DFT results

At the r2SCAN level, LuMnSn2 (Pbam) shows a theoretical band gap of 0.0 eV.

According to r2SCAN+rVV10, Hg2SiS4 (I-4) has a density of 5.84 g/cm³, an energy above competing phases of 7 meV/atom and a cohesive energy of 3.09 eV/atom.

At the r2SCAN level, Ti2C (P42/mnm) (remark: with most of the surface rearranged) shows a mean surface energy of the equilibrium shape of 2.50 J/m², a share of the equilibrium shape on its main form of face of 51 %, a flatness of the equilibrium shape of 1, an elongation of the equilibrium shape of 1.2, a sphericity of the equilibrium shape of 0.95 and a formation energy of a 5 nm particle of -0.472 eV per atom.

According to r2SCAN, NbHf2Si2 (P4/mbm) has a net magnetic moment of 0.0 μB/atom.

At the HSE06 level, bixbyite Gd2O3 shows a theoretical least direct gap of 5.18 eV. Experiment gives Gd2O3 (C2/m) an optical gap of 5.1 eV (roughly, at an unstated temperature, by electron energy-loss spectroscopy, on a thinned polycrystal).

At the r2SCAN+rVV10, against HSE06's band edges level, hydrogen at an interstitial site (H_i) in SnMgAsP (I212121) shows a defect's deepest level, from the nearer band edge of 0.47 eV, a defect's donor level, below the conduction-band bottom of 0.47 eV, a defect's acceptor level, above the valence-band top of 1.24 eV and a formation energy of interstitial H⁺ at the valence-band top of 0.45 eV.

At the r2SCAN level, the (11-28) surface of LaNiAs (P63/mmc) (no spin) shows a work function of 3.2 eV.

According to r2SCAN+rVV10, the (011) surface of YSe2 (Immm) has an ionization energy of 5.8 eV.

According to r2SCAN, Zr3GeSi (Cmmm) has a volume of 19 Å³/atom.

At the r2SCAN level, FeMnZr (Amm2) shows a theoretical band gap of 0.0 eV.

According to r2SCAN+rVV10, In11MgBa (C2/m) has a net magnetic moment of 0.0 μB/atom.

At the r2SCAN level, NiSi26C27 (F-43m) shows a largest atomic moment of 0.92 μB, a magnetisation of 0.00 T, a size of the spin polarisation at Fermi level of 0.00 % and a lead of parallel spins over the best other order of -43 meV per magnetic atom.

At the r2SCAN, against HSE06's band edges level, selenium at an interstitial site (Se_i) in Ti3Ba4O10 (Fmm2) shows a defect's donor level, below the conduction-band bottom of 2.40 eV and a defect's deepest level, from the nearer band edge of 1.44 eV.

At the r2SCAN level, HfFeAl (Cmcm) shows a formation energy of -0.4 eV/atom.

According to r2SCAN, Cu7Pd (Cmmm) has a shear modulus of 57 GPa and a Young's modulus of 153 GPa.

At the r2SCAN+rVV10 level, MoFeO4 (P-1) (remark: the magnetic order is undecided) shows a net magnetic moment of 0.7 μB/atom.

According to r2SCAN+rVV10, In2Te2S (Imm2) has a shear modulus of 14 GPa and a Young's modulus of 36 GPa.

According to r2SCAN+rVV10, SrHfB2O6 (R-3) has a net magnetic moment of 0.0 μB/atom.

According to r2SCAN+rVV10, the (210) surface of D03 Ta3W (Fm-3m) has a work function of 4.2 eV.

At the r2SCAN level, Ca4PtGa3 (Pmm2) shows a theoretical band gap of 0.0 eV.

At the r2SCAN level, HfGe (Cmcm) shows a shear modulus of 67 GPa and a Young's modulus of 172 GPa.

At the HSE06 level, V3CaO5 (Cmcm) shows a theoretical band gap of 0.8 eV.

At the the study of doping limits (r2SCAN, against HSE06's band edges) level, chalcopyrite ZnSiAs2 (I-42d) shows a n-type doping limit below the conduction-band bottom of 0.44 eV and a p-type doping limit above the valence-band top of -0.37 eV.

According to r2SCAN, the (111) face of Ti3CaN (P4/mmm) has a surface energy of 0.8 J/m2.